DFT results

At the PBE level, Sm6Co2In (Immm) shows a volume of 26.7 Å³ per atom.
Experiment gives unstrained Fe3Pt (Pm-3m) a volume of 14.49 Å³/atom (diffraction). At the PBEsol level, L12 Fe3Pt (Pm-3m) (+2.4% biaxial strain in the (001) plane) shows a volume of 12.6 Å³ per atom.
According to PBE, cubic PbSrHfZrO6 (#216) has a volume of 14.5 Å³ per atom.
According to LDA, tetragonal Sn2GeSiTe8 (#111) has a volume of 30.7 Å³ per atom.
According to PBE, orthorhombic Ga2SiO5 (#58) (-0.5% equibiaxial strain in (010)) has a volume of 12.1 Å³ per atom.
At the PBEsol level, LaScAl2O6 (I-42m) shows a volume of 10.1 Å³ per atom.
At the rev-vdW-DF2 level, trigonal Al4B2N3P3 (#156) shows a volume of 12.4 Å³ per atom.
At the GFN1-xTB (tight binding) level, SnGe2Si2 (Cm) (-3% biaxial strain in the (100) plane) shows a volume of 23.8 Å³ per atom.
According to MACE-MPA-0 (machine-learned potential), orthorhombic RuCuGa4 intermetallic (#47) (+1.5% equibiaxial strain in (001)) has a volume of 16.3 Å³ per atom.
Experimentally, BNbO4 (I41/amd) has a volume of 8.81 Å³/atom (diffraction). According to SevenNet-0 (machine-learned potential), schiavinatoite (BNbO4) has a volume of 9.2 Å³ per atom.
According to PBE, Mn3CuIn10 (P63/mmc) has a volume of 21.7 Å³ per atom.
At the PBE+U level, tetragonal cesium rubidium iron fluoride (Cs2RbFeF5) (#127) shows a volume of 23.8 Å³ per atom.